Simulation summary

* Ho3CoO6 in Cmc2_1, no. 36, O self-interstitial (O_i): r2SCAN+U (remark: 4f moments left out) partial atomic volume of a single added O atom 9.2 Å3, Δμ_tot of the cell upon incorporation of a single O atom 0.00 Bohr magnetons, magnitude of the relaxation volume of a single O interstitial 9.19 Å3
* CsK2PdF5 in P4/mbm: G₀W₀@r2SCAN, before the exciton calculated Eg (G0W0, no excitonic correction) 6.43 eV
* LaTiO2N in I2_12_12_1, no. 24: r²SCAN ρ_calc 6.29 g cm⁻³, energy above the lowest-energy combination of other phases -4 meV/atom, cohesive energy 6.81 eV per atom
* SmNiSi3 in Cmmm, no. 65, (131) surface plane: RPBE energy of carbon adsorption with the revised Perdew–Burke–Ernzerhof (RPBE) functional 2.95 eV
* rock-salt NaF in Fm-3m: r2SCAN+rVV10 ρ_calc 2.92 g cm⁻³, energy above the lowest-energy combination of other phases -625 meV/atom, cohesive energy 3.99 eV per atom; vs experiment: density = 2.78 g/cm³ (villiaumite), cohesive energy = 181.8 kcal/mol, or 3.942 eV per atom (experimental atomization energy per formula unit)
* GaTeCl in Pnnm, no. 58: r2SCAN+rVV10 heat of formation -0.88 eV per atom
* Sc5HfN4 in C2/m, no. 12, S interstitial (S_i): r²SCAN E_bind (single S interstitial) 3.51 eV, partial atomic volume of a single added S atom 12.4 Å3, Δμ_tot of the cell upon incorporation of a single S atom 0.00 Bohr magnetons
* ZrCo4Al in F-43m, no. 216, no spin: r²SCAN shear modulus 87.4 GPa, Young's modulus 231 GPa
* Sr5Sn2As6 in Pbam, carriers: electrons: HSE06 with spin-orbit coupling where it matters, over all directions conduction-band effective mass 0.17 m_0
* Ni7B3 in P6_3mc, no. 186: r2SCAN+rVV10 calculated band gap 0.00 eV
* C11b MoSi2, (110) surface plane: r2SCAN+rVV10 vacuum work function 4.17 eV; vs experiment: MoSi2 (I4/mmm): work function = 4.73 eV
* La2BiTe in I4_1/amd, no. 141, neutral La vacancy (VLa): r2SCAN+rVV10 total magnetic moment difference (cell with one vacancy minus perfect cell) 0.00 Bohr magnetons
* Pd3In2As in Cmcm, no. 63: r²SCAN magnetization M 0.00 μB/atom
* Ag16Hg8CrSi7O32 in P1, no. 1: r²SCAN heat of formation -1.19 eV per atom
* SnNbS2 in P6_3/mmc, no. 194: r²SCAN magnetization M 0.00 μB/atom
* Ti6PdGaN2 in Fm-3m, (100) surface: r²SCAN hydrogen adsorption energy calculated with the r²SCAN functional -0.97 eV, DFT-r2SCAN OH adsorption energy -2.465 eV, r2SCAN adsorption energy of H relative to that of OH 1.49 eV
* LiSi2N3 in Cmc2_1, no. 36: HSE calculated band gap 6.50 eV; vs experiment: band gap = 6.4 eV (powder)
* Hg3BeS4 in I-42m: r2SCAN+rVV10 bulk elastic modulus 70 GPa
* ordered Mg0.2Cd0.8S in I-4, no. 82: r²SCAN heat of formation -0.97 eV per atom
* Nb36CrSi23 in Pmm2, (011) surface: r²SCAN γ_surf 2.20 J m-2
* V2FeGe in P4_2/mmc, no. 131, (102) surface plane: r²SCAN vacuum work function 4.43 eV
* A15 Mo3Ir: r²SCAN ρ_calc 13.00 g cm⁻³, energy above the lowest-energy combination of other phases 72 meV/atom, cohesive energy 6.08 eV per atom, N(EF) 1.09 per eV per atom
* Zr3AgN in Pm-3m: r²SCAN magnetization M 0.00 μB/atom
* orthorhombic Al2Mo3O12, Cr on the Al site (CrAl): r2SCAN, against HSE06's band edges defect donor level below the conduction band edge 3.82 eV, acceptor CTL w.r.t. VBM 4.87 eV